{"compound": "CsIBr6", "space_group": "C2/m, monoclinic", "method": "DFT (LDA)", "remark": "doubtful", "harmonic average of the effective mass of holes over crystal directions [mₑ]": 0.668}
{"compound": "ordered Na0.8Li0.2I", "space_group": "R-3m, rhombohedral", "system": "ε_biax = -2% in the (11-20) plane", "method": "DFT-r2SCAN", "electron effective mass m* [mₑ]": 0.29}
{"compound": "Zn2HgTe3", "space_group": "P1", "system": "-1.2% uniaxial strain along [001]", "method": "DFT-HSE06", "computed direct band gap [eV]": 0.772, "ΔE vs. the undeformed cell [meV per atom]": 0.758, "uniaxial normal stress (compression negative) [GPa]": -0.711}
{"compound": "Ni2In-type CaH2", "space_group": "P63/mmc", "system": "started as P63/mmc", "method": "r²SCAN+D3(BJ)", "strong-absorption onset (α = 10 μm⁻¹) [eV]": 2.949, "reflectivity at 589 nm [%]": 16.36, "refractive index at 589 nm": 2.358, "imaginary part of the refractive index at 589 nm": 0.000, "refractive index at 193 nm": 1.354, "imaginary part of the refractive index at 193 nm": 1.839}
{"compound": "PbGe4O9", "space_group": "C2, monoclinic", "method": "DFT-HSE06", "computed band gap E_g [eV]": 5.30}
{"compound": "L12 Pt3Co", "experiment": "volume = 14.06 Å³/atom (diffraction)", "method": "EAM (force field)", "cell volume per atom [Å3/atom]": 13.9}
{"compound": "FeS", "space_group": "P6_3/mmc, hexagonal", "system": "at the lattice parameters of VS", "experiment": "unstrained FeS (NiAs type, P63/mmc): ordered moment = 4 μB (for Fe)", "method": "DFT (LDA)", "N(E) within ~0.2 eV of E_F [states/eV per atom]": 1.390, "average v_F [10⁵ m/s]": 2.100, "spin polarisation in the vicinity of the Fermi level [%]": -49.11, "highest spin moment of any atom [μ_B]": 1.672}
{"compound": "ScInSi2", "space_group": "P-3m1", "method": "DFT-PBEsol", "lowest zone-center optical phonon frequency (negative if imaginary) [cm^-1]": 64.11}
{"compound": "Bi2Ti3HfP2", "space_group": "P3m1, trigonal", "method": "DFT-HSE06", "N(E) within ~0.2 eV of E_F [states/eV per atom]": 0.264}
{"compound": "Cr9Hf2Sc", "space_group": "R-3m, rhombohedral", "method": "MACE-MPA-0 (machine-learned potential)", "E_form [eV atom⁻¹]": 0.04}
{"compound": "Al4NiAgRu2", "space_group": "P4mm, tetragonal", "method": "HISS+SOC", "N(E) within ~0.2 eV of E_F [states/eV per atom]": 0.260}
{"compound": "Hf2Mn2CSi2", "space_group": "I4/mmm, tetragonal", "method": "PET-OMat-S (machine-learned potential)", "E_form [eV atom⁻¹]": -0.61}
{"compound": "GaCu2Hf2SiAs2", "space_group": "P-4m2, tetragonal", "method": "PET-OMat-S (machine-learned potential)", "E_form [eV atom⁻¹]": -0.47}
{"compound": "AlRu5Mo4", "space_group": "P4/mmm, tetragonal", "system": "sheared by +1.5% between the [100] and [001] axes", "method": "DFT-r2SCAN", "N(E) within ~0.2 eV of E_F [states/eV per atom]": 0.922, "ΔE vs. the undeformed cell [meV per atom]": 1.503, "shear stress σ_s [GPa]": 2.249}
{"compound": "RhUSb", "space_group": "F-43m, cubic", "method": "MACE-MPA-0 (machine-learned potential)", "cell volume per atom [Å3/atom]": 22.9}
{"compound": "Y2LaB6", "space_group": "R-3m, rhombohedral", "system": "ε_biax = +3% in the (0001) plane", "method": "DFT-PBEsol", "cell volume per atom [Å3/atom]": 13.0}